First-principles data

At the r²SCANh level, trigonal ordered In$_{0.5}$Ga$_{0.5}$P (space group P3m1) shows a calculated energy gap of 1.8 eV. Measurements on In0.5Ga0.5P (alloy, F-43m) find a band gap of 1.9 eV (298 K, direct, random alloy (disordered Ga/In)).

At the GGA-PBEsol level, orthorhombic Ag$_{3}$LiS$_{2}$ (space group Ibam) shows a d$_{max}$ from Li to its first coordination shell of 2.419 Å.

According to GGA-PBE, tetragonal Cu$_{3}$Te$_{2}$ (space group P4mm) ((001) in-plane biaxial strain of +3%) has a DOS near E$_{F}$ (about ±0.2 eV) of 0.438 states/eV per atom.

At the DFT-LDA level, L12 NbCo$_{3}$ (at p = 7.5 GPa) shows a compression modulus of 315 GPa.

At the GGA-PBE level, CoTe (space group P63/mmc) (+1.5% biaxial strain in the (0001) plane) (remark: without LO-TO splitting) shows a maximum zone-center phonon frequency (no LO-TO splitting) of 223 1/cm.

At the revPBE level, SnH (space group P42/mmc) shows a DOS near E$_{F}$ (about ±0.2 eV) of 0.316 states/eV per atom and a mean Fermi speed of 10.35 10⁵ m/s.

According to GGA-PBEsol, Sn2Si3CGe4 (space group R3m) has a volume per atom of 22 Å³/atom.

According to MACE-MPA-0 (machine-learned potential), tetragonal Ba$_{2}$RuNbO$_{6}$ (space group P4/mmm) ((110) in-plane biaxial strain of +2.4%) has a strain energy E$_{s}$ of 11.76 meV/atom and a mean biaxial stress (tension positive) of 5.481 GPa.

At the rSCAN level, a two-dimensional crystal of Al$_{2}$PBr shows an electron affinity (EA) of 4.3 eV.

According to GGA-PBEsol, orthorhombic TiV$_{2}$NbO$_{8}$ (space group Cmmm) ((001) in-plane biaxial strain of -1%) has an a-axis lattice constant of 6.448 Å, a cell parameter along the b axis of 6.469 Å, a lattice parameter c of 5.912 Å, a crystallographic density D$_{x}$ of 4.991 g/cm^3, a nearest-neighbor distance averaged over all atoms of 1.939 Å and a minimum distance from V to its nearest neighbors of 1.907 Å.

According to PET-MAD-S 1.6 (machine-learned potential), monoclinic ZrTaWSi$_{6}$ (space group P2) (uniaxial strain ε = -0.75% along [010]) has a strain energy E$_{s}$ of 0.946 meV/atom and a stress along the uniaxial loading direction (positive for tension) of -2.728 GPa.

According to r²SCAN, monoclinic Ge$_{3}$HfO$_{8}$ (space group C2/m) has a formation energy of -2.3 eV atom⁻¹.

At the GGA-PBEsol level, B2 LaZn ((111) in-plane biaxial strain of -1%) shows a DOS near E$_{F}$ (about ±0.2 eV) of 1.051 states/eV per atom and a mean Fermi speed of 4.115 10⁵ m/s.

At the PET-OMAD-S (machine-learned potential) level, trigonal NbMoN$_{2}$ (space group P$\bar{3}$m1) shows an elastic modulus C$_{44}$ of 254.1 GPa.

At the GGA-PBEsol level, cubic Li$_{2}$NiIn (space group F$\bar{4}$3m) ((111) in-plane biaxial strain of +2.4%) shows a DOS near E$_{F}$ (about ±0.2 eV) of 0.474 states/eV per atom, a mean Fermi speed of 6.655 10⁵ m/s, a strain energy E$_{s}$ of 6.771 meV/atom and a mean biaxial stress (tension positive) of 3.263 GPa.

According to GGA-PBEsol, Ti2HfO5 (space group Cm) (+2.4% biaxial strain in the (001) plane, other dimensions held) has a DOS near E$_{F}$ (about ±0.4 eV) of 0.422 states/eV per atom, a strain energy E$_{s}$ of 17.21 meV/atom and a mean biaxial stress (tension positive) of 9.258 GPa.

At the GGA-PBE level, a two-dimensional crystal of BiInSb$_{4}$Te$_{9}$ (both in-plane lattice constants changed by +0.8%) (remark: doubtful) shows a VBM depth below vacuum of 4.8 eV.

At the r²SCANh level, rhombohedral Li$_{2}$TaAsO$_{6}$ (space group R$\bar{3}$) shows a calculated smallest direct gap of 4.414 eV.

At the PBE+D3(BJ) level, rhombohedral ordered InTe$_{0.25}$Se$_{0.5}$S$_{0.25}$ (space group R3m) ((0001) in-plane biaxial strain of -0.75%) shows an orientationally averaged effective hole mass (harmonic average) of 0.212 m₀, a strain energy E$_{s}$ of 0.793 meV/atom and a mean biaxial stress (tension positive) of -0.556 GPa.

At the GGA-PBE level, Ni3PSn2Cl (space group R3m) (-1% uniaxial strain along [11-20]) shows a volume per atom of 17 Å³/atom.

According to r²SCAN, rhombohedral ordered AlAs$_{0.5}$Sb$_{0.5}$ (space group R3m) has a calculated energy gap of 0.9 eV.

According to HSE06@PBE, NaNbO3 (space group Amm2) (-1% uniaxial strain along [010]) has a calculated smallest direct gap of 4.818 eV. As measured, unstrained NaNbO3 (Pbcm) has a smallest direct gap of 4.45 eV (295 K, spectroscopic ellipsometry).

According to rigid-ion Morse (force field), orthorhombic Mg$_{3}$Zn$_{4}$O$_{7}$ (space group Imm2) has a compression modulus of 138 GPa.

According to GGA-PBEsol, Y3AlN4 (space group P-43m) (remark: without LO-TO splitting) has a maximum zone-center phonon frequency (no LO-TO splitting) of 588 1/cm.